First-principles data

Calculations on Co3 Se4 (space group C2/m) (spin-paired calculation) with r2SCAN+rVV10 yield an atomic volume of 16 Å³/atom. Experimentally, Co3 Se4 (C2/m) has a volume of 16.29 Å³/atom (diffraction).

Calculations on (CH7N4)(N2SO2F5) (space group P-1) with r2SCAN+rVV10 yield an atomic volume of 9 Å³/atom. As measured, it has a volume of 10.11 Å³/atom (293 K, diffraction).

Calculations on CsLu4F13 (space group Cm) with r2SCAN0 yield an atomic volume of 17 Å³/atom.

Calculations on F1 O7 Ta3 (space group Cmmm) with r2SCAN yield an atomic volume of 12 Å³/atom.

With r2SCAN+rVV10, we obtain for Cd1 Ga4 Sb4 Se1 (space group Pmn21) an atomic volume of 28 Å³/atom.

With r2SCAN, we obtain for Ge1 Hf1 Ir1 (space group Pnma) (spin-paired calculation) an atomic volume of 16 Å³/atom.

Calculations on TaV2 Laves phase (space group Fd-3m) with r2SCAN yield an atomic volume of 15 Å³/atom. Measurements on it find a volume of 15.29 Å³/atom (diffraction).

Calculations on Ba1 Cs2 O6 Se2 (space group R-3m) with r2SCAN yield an atomic volume of 22 Å³/atom.

With r2SCAN, we obtain for H6 La2 Th1 (space group I4/mmm) an atomic volume of 15 Å³/atom.

With r2SCAN, we obtain for In1 Pd2 Sr1 (space group P63/mmc) an atomic volume of 24 Å³/atom.

Calculations on LaFe9Si4 (space group I4/mcm) with r2SCAN yield an atomic volume of 14 Å³/atom.

Calculations on Ca2Cu6P5 (space group I4/mmm) with r2SCAN yield an atomic volume of 15 Å³/atom.

Calculations on O4 S1 Zn1 (space group Pnma) with r2SCAN yield an atomic volume of 11 Å³/atom. When it is measured, the volume is 11.48 Å³/atom (diffraction).

With r2SCAN, we obtain for Sn1 Ti1 Zn2 (space group P4/mmm) an atomic volume of 17 Å³/atom.

With r2SCAN, we obtain for Cs2 F6 Si1 (space group Fm-3m) an atomic volume of 19 Å³/atom. As measured, it has a volume of 19.52 Å³/atom (diffraction).

With r2SCAN, we obtain for MnRh4In3 (space group P4/mmm) an atomic volume of 16 Å³/atom.